{"compound": "CsAuCl3", "space_group": "P42/n", "method": "DFT-HSE06", "calculated direct gap Eg^dir [eV]": 2.41}
{"compound": "KZn4TlSb4", "space_group": "I222", "method": "DFT-r2SCAN", "volume [Å3/atom]": 29.1}
{"compound": "Na2NiGe", "space_group": "Cmcm", "method": "DFT-r2SCAN", "total magnetic moment per atom [Bohr magnetons per atom]": 0.00}
{"compound": "TbPO4 (terbium orthophosphate)", "space_group": "I41/amd", "method": "DFT-PBE", "volume [Å3/atom]": 12.4, "observed": "volume 12.13 Å³/atom (diffraction)"}
{"compound": "CaGa2O(BO3)2", "space_group": "R32", "method": "DFT-HSE06", "calculated direct gap Eg^dir [eV]": 5.79, "ρ [g/cm^3]": 3.14, "energy relative to competing phases [meV/atom]": 18}
{"compound": "MnBr3", "space_group": "R-3c", "method": "r2SCAN+rVV10", "ρ [g/cm^3]": 4.79, "energy relative to competing phases [meV/atom]": 78, "E_coh [eV/atom]": 2.84, "total DOS at the Fermi energy [per eV per atom]": 0.29}
{"compound": "Rb2HgGePo4", "space_group": "I-42m", "method": "r2SCAN+rVV10", "bulk elastic modulus [GPa]": 19}
{"compound": "Fe3Te3O14", "space_group": "P1", "method": "r2SCAN+U", "volume [Å3/atom]": 10.9}
{"compound": "SrPbSb2", "space_group": "P4/mmm", "method": "optB86b-vdW", "volume [Å3/atom]": 29.8}
{"compound": "LiSrVO4 (lithium strontium vanadate)", "space_group": "P31c", "method": "DFT-r2SCAN", "volume [Å3/atom]": 13.6}
{"compound": "Mg2MnPBr3", "space_group": "P-3m1", "method": "r2SCAN+rVV10", "volume [Å3/atom]": 23.4}
{"compound": "CaFe2TeF4", "space_group": "R-3m", "method": "r2SCAN+U", "formation enthalpy [eV/atom]": -2.41}
{"compound": "VOCl", "space_group": "Pmmn", "method": "DFT-r2SCAN", "formation enthalpy [eV/atom]": -2.22, "observed": "formation enthalpy -607 kJ/mol (298.15 K)"}
{"compound": "Na4Fe3O8", "space_group": "R-3m", "method": "r2SCAN+U", "formation enthalpy [eV/atom]": -1.49}
{"compound": "Li2GeTeO6", "space_group": "P-31c", "method": "DFT-r2SCAN", "volume [Å3/atom]": 10.4}
{"compound": "ScTa2O6Br", "space_group": "Cmcm", "method": "r2SCAN+rVV10", "ρ [g/cm^3]": 6.49, "E_coh [eV/atom]": 6.96}
{"compound": "Rb2Ni5Se5", "space_group": "I4/m", "method": "DFT-PBEsol", "volume [Å3/atom]": 20.9}
{"compound": "NdSmO3", "space_group": "Cmc21", "system": "compare: mixture", "method": "RPBE", "remark": "4f levels left out", "V0 (RPBE) [Å3/atom]": 16.16, "formation energy computed using the RPBE functional [eV/atom]": -3.153}
{"compound": "NaCuNiF6", "space_group": "P42nm", "method": "r2SCAN+U", "ρ [g/cm^3]": 4.16, "energy relative to competing phases [meV/atom]": 13}
{"compound": "Gd3CrS6", "space_group": "C2/m", "method": "DFT-PBE", "total magnetic moment per atom [Bohr magnetons per atom]": 0.00}
{"compound": "LiBaAgS2", "space_group": "P4/nmm", "method": "DFT-HSE06", "formation enthalpy [eV/atom]": -1.38}
{"compound": "Lu3TaO4N2", "space_group": "P21/c", "method": "DFT-HSE06", "calculated band gap [eV]": 3.97}
{"compound": "Sr4Ca2Cd3", "space_group": "I4/mcm", "method": "DFT-r2SCAN", "volume [Å3/atom]": 39.0}
{"compound": "KAt", "space_group": "Pm-3m", "method": "DFT-r2SCAN", "volume [Å3/atom]": 43.0}